Task: estimate the HSE06 result for trigonal CsAgGeF6 (space group P312, #149).
Answer: calculated smallest direct gap 5.120 eV

Task: estimate the PBE0-1/3 result for Y3O4Br (space group P4/mmm).
Answer: calculated smallest direct gap 4.904 eV

Q: What does HSE06 give for KInF3 (space group R3)?
A: The calculated smallest direct gap is 4.652 eV and the hole mass (harmonic mean over directions) is 2.398 m_e.

Q: What does GW (G0W0 from r2SCAN) give for IF5 (space group Cmc21) (at 1 GPa)?
A: The calculated smallest direct gap is 8.706 eV.

Q: What does HSE06 give for orthorhombic tin monoxide (space group Pca2_1, #29) (+3% uniaxial deformation along [100])?
A: The calculated smallest direct gap is 2.440 eV, the hole mass (harmonic mean over directions) is 0.763 m_e and the median energy of the optical transitions is 5.036 eV.
When unstrained SnO (P4/nmm) is measured, the smallest direct gap is 2.5 eV.

Q: What does evGW@r2SCAN give for orthorhombic Al2SiO5 (space group Pnnm, #58)?
A: The calculated smallest direct gap is 8.463 eV and the median energy of the optical transitions is 17.02 eV.
When Al2SiO5 (Pnnm) is measured, the band gap is 9.2 eV (andalusite, 300 K, normal-incidence specular reflectance).

Q: What does M08-HX give for cubic spinel zinc gallate?
A: The calculated smallest direct gap is 8.191 eV.

Q: What does LDA (VWN) give for hexagonal krypton (space group P6_3/mmc, #194)?
A: The calculated smallest direct gap is 6.805 eV.
In the lab, Kr (solid, Fm-3m) shows a band gap of 11.6 eV (single crystal).

Q: What does r2SCAN+rVV10 give for hexagonal germanium carbide (space group P6_3/mmc, #194) (-1.2% uniaxial deformation along [0001])?
A: The calculated smallest direct gap is 0.682 eV.

Task: estimate the MN12-SX result for tetragonal Al2SSe2 (space group I4_1md, #109) (under 2 GPa pressure).
Answer: calculated smallest direct gap 3.400 eV and median energy of the optical transitions 7.258 eV

Q: What does evGW0@r2SCAN give for orthorhombic Ge4SiC3 (space group Pmm2, #25)?
A: The calculated smallest direct gap is 1.220 eV.

Q: What does r2SCAN50 give for monoclinic CdClI (space group P2_1/m, #11)?
A: The calculated smallest direct gap is 5.958 eV.

Task: estimate the DSH result for Rb3SF (space group Pm-3m).
Answer: calculated smallest direct gap 4.196 eV and median energy of the optical transitions 8.617 eV

Q: What does r2SCANh give for MgBi2O6 (space group P42/mnm) (+1% biaxial strain in the (001) plane)?
A: The calculated smallest direct gap is 0.773 eV.
In experiments on unstrained MgBi2O6 (P42/mnm), the optical gap is 1.8 eV (diffuse reflectance).

Task: estimate the HSE06+D3 result for tetragonal Ag4TeF2 (space group I4/mmm, #139).
Answer: calculated smallest direct gap 3.541 eV

Q: What does GLLB-SC give for trigonal ordered BeZnS1.5Se0.5 (space group P3m1, #156)?
A: The calculated smallest direct gap is 3.873 eV.

Task: estimate the mBEEF result for tetragonal AuAlGeSe4 (space group I-4, #82).
Answer: calculated smallest direct gap 1.261 eV

Q: What does TPSSh give for wurtzite GaAs (space group P63mc)?
A: The calculated smallest direct gap is 1.181 eV and the median energy of the optical transitions is 4.413 eV.
Measurements on GaAs (zincblende, F-43m) find a band gap of 1.42 eV (300 K, spectroscopic ellipsometry).

Task: estimate the GW (G0W0 from r2SCAN) result for rhombohedral Na4CdAs2 (space group R-3m, #166) ((0001) plane strained biaxially by +2.4%, remaining dimensions unchanged).
Answer: calculated smallest direct gap 1.528 eV

Task: estimate the HSE03 result for C6H6IP (space group P21/m) (-2.4% uniaxial strain along [010], other dimensions held).
Answer: calculated smallest direct gap 3.634 eV

Task: estimate the evGW0@r2SCAN result for orthorhombic ordered NaBr0.5I0.5 (space group Imma, #74).
Answer: calculated smallest direct gap 6.300 eV

Task: estimate the LAK result for orthorhombic Sn2MgO3 (space group Pmn2_1, #31) (-1% isotropic strain within the (001) plane).
Answer: calculated smallest direct gap 1.737 eV

Task: estimate the GW (G0W0 from HSE06) result for trigonal ordered In0.25Sc0.25Al0.5N (space group P3m1, #156).
Answer: calculated smallest direct gap 3.049 eV

Q: What does HSE06@PBE give for CaZnO2 (space group Pmmn) (+2.4% biaxial strain in the (001) plane, other dimensions held)?
A: The calculated smallest direct gap is 4.230 eV.